* monoclinic CuMgAlTe₃ (P2₁/c, No. 14): r2SCAN+rVV10 volume 27.2 Å³ per atom
* triclinic Bi₂FeTe₅ (P1̄, No. 2): r2SCAN+rVV10 volume 32.2 Å³ per atom
* monoclinic NaSr₂Ni₂O₆ (C2/c, No. 15): r2SCAN+U volume 12.2 Å³ per atom
* hexagonal HgMoSe₂ (P6̄m2, No. 187): r2SCAN+rVV10 volume 23.6 Å³ per atom
* orthorhombic Bi₂O₃ (Pmn2₁, No. 31): r2SCAN volume 19.8 Å³ per atom [measured: Bi2O3 (P-421c): volume 16.91 Å³/atom (diffraction)]
* monoclinic LaCr₃As₃ (P2₁/m, No. 11): r2SCAN+rVV10 volume 19.0 Å³ per atom
* triclinic La₂ZnRhSe₆ (P1, No. 1): r2SCAN+rVV10 volume 23.6 Å³ per atom
* rhombohedral CsICl₂ (R3̄m, No. 166): r2SCAN volume 36.3 Å³ per atom [measured: volume 35.27 Å³/atom (diffraction)]
* Cu3SnO4 (P1): r2SCAN+rVV10 volume 11.5 Å³ per atom
* Ta2N3 (P-4m2): r2SCAN volume 10.2 Å³ per atom
* tetragonal Ti₂VO₆ (P4₂/mnm, No. 136): r2SCAN+U volume 10.2 Å³ per atom
* LaAl3Te6 (I222): r2SCAN+rVV10 volume 33.0 Å³ per atom
* GeIr2O6 (Pbcn): r2SCAN volume 10.2 Å³ per atom
* tetragonal Mn₂CuZn (P4mm, No. 99): r2SCAN volume 13.5 Å³ per atom
* SrMg3In (Fm-3m): r2SCAN volume 26.8 Å³ per atom
* hexagonal In₂MoN₂ (P6₃/mmc, No. 194): r2SCAN volume 15.6 Å³ per atom
* monoclinic NbCo₂CdP₃ (Pm, No. 6): r2SCAN+rVV10 volume 14.9 Å³ per atom
* ScMg2Si2 (P-3m1): r2SCAN volume 20.7 Å³ per atom
* orthorhombic MnHf₂TaN₅ (Cmcm, No. 63): r2SCAN volume 12.1 Å³ per atom
* tetragonal CrNb₂₁O₁₇ (P4/mmm, No. 123): r2SCAN volume 13.2 Å³ per atom
* monoclinic NiOsO₃(OH) (Pm, No. 6): r2SCAN+U volume 9.3 Å³ per atom
* tetragonal Ru₂Si₃, without spin polarization: r2SCAN volume 13.7 Å³ per atom [measured: Ru2Si3 (P-4c2): volume 13.47 Å³/atom (diffraction)]
* AgTiVO5 (C2/m): r2SCAN volume 12.1 Å³ per atom
* orthorhombic MnFe₂F₈ (Fmmm, No. 69): r2SCAN+U volume 13.6 Å³ per atom
* trigonal ZnInTe (P3̄m1, No. 164): r2SCAN+rVV10 volume 31.0 Å³ per atom
* triclinic Ca₄Pd₃RhF₁₆ (P1̄, No. 2): HSE06 volume 14.2 Å³ per atom
* calcite-type AlBO₃: r2SCAN volume 7.9 Å³ per atom [measured: volume 7.91 Å³/atom (diffraction)]
* orthorhombic FeRuO₄ (P2₁2₁2, No. 18): r2SCAN volume 10.2 Å³ per atom
* monoclinic CoSn₂O₆ (P2, No. 3): r2SCAN+U+rVV10 volume 11.4 Å³ per atom
* monoclinic GeRuO₃ (P2₁/c, No. 14): r2SCAN volume 10.1 Å³ per atom
* monoclinic HfV₆Rh (Pm, No. 6): r2SCAN volume 14.6 Å³ per atom
* cubic CsNa₃TiS₄ (P4̄3m, No. 215): HSEsol volume 33.1 Å³ per atom